First-principles data

Measurements on C12H4N4S3 (Pna21) find a = 7.227, b = 18.902, c = 8.36 Å (173 K, diffraction, on the paper's own axes).
Q: What does r2SCAN+D3(BJ) give for C12H4N4S3 (space group Pna21) (external pressure of 4.5 GPa)?
A: The a is 6.456 Å, the unit cell dimension b is 18.00 Å, the c-axis lattice parameter is 8.081 Å, the theoretical density is 2.124 g/cm^3, the average nearest-neighbor distance ⟨d_NN⟩ is 1.299 Å and the minimum first-shell distance around S is 1.603 Å.

Task: estimate the LAK result for Mg2Pd5Ag3Au2 (space group Cm) (at 7.5 GPa).
Answer: density of electronic states g(E) within roughly 0.4 eV on either side of the Fermi level 0.306 states/eV per atom

Task: estimate the DFT-PBEsol result for Au5Ag4Bi (space group P3m1) (with the lattice vectors of Au5In4Bi).
Answer: density of electronic states g(E) within roughly 0.2 eV on either side of the Fermi level 0.405 states/eV per atom

Task: estimate the DFT (LDA) result for In2AlP3 (space group Cm).
Answer: conduction-band effective mass 0.10 m_0

Q: What does LAK give for BaMgAg2As2O8 (space group P-3) (remark: doubtful)?
A: The harmonic average of the effective mass of holes over crystal directions is 1.937 m_0.

Task: estimate the DFT-r2SCAN result for Sr2LuInTe4 (space group P2/m).
Answer: a 7.820 Å, unit cell dimension b 4.598 Å, c-axis lattice parameter 8.204 Å, theoretical density 5.794 g/cm^3, average nearest-neighbor distance ⟨d_NN⟩ 3.173 Å and angle between the a and c axes of the conventional cell 108.6 degrees

Task: estimate the PET-OMat-S (machine-learned potential) result for Hg5ZnS2Te4 (space group Cm).
Answer: E_form -0.20 eV/atom

Task: estimate the N12 result for Au2GaTe3 (space group Cc).
Answer: E_form -0.13 eV/atom

Task: estimate the DFT-PBEsol result for Pd2Ge2TeSe (space group P21).
Answer: cell volume per atom 19.5 Å³/atom

Q: What does DFT-HSE06 give for Sr2LaNbO6 (space group C2/m)?
A: The cell volume per atom is 15.1 Å³/atom.

Q: What does SCAN+rVV10 give for MgAl2SnO6 (space group P-3m1) (external pressure of 1.5 GPa)?
A: The photon energy at which the absorption coefficient reaches 10 μm⁻¹ is 5.389 eV, the R(589 nm) is 8.894 %, the refractive index n (λ = 589 nm) is 1.842, the k at 589 nm is 0.103, the refractive index n (λ = 193 nm) is 1.983 and the k at 193 nm is 0.313.

Q: What does r2SCAN+D3(BJ) give for C16H8O3 (space group P212121) (remark: doubtful)?
A: The harmonic average of the effective mass of holes over crystal directions is 5.997 m_0.

Q: What does DD-r2SCANH give for C6H7N3OS (space group P21/c)?
A: The calculated direct gap E_g,dir is 4.802 eV.

Q: What does r2SCAN+SOC give for Rh2Au (space group P-3m1)?
A: The density of electronic states g(E) within roughly 0.2 eV on either side of the Fermi level is 1.272 states/eV per atom.

Task: estimate the DFT-r2SCAN result for Zr8In4GaSn3 (space group I4/mmm).
Answer: E_form -0.45 eV/atom

Task: estimate the DFT (LDA) result for Sr2CuO2Cl2 (space group I4/mmm).
Answer: density of electronic states g(E) within roughly 0.2 eV on either side of the Fermi level 0.125 states/eV per atom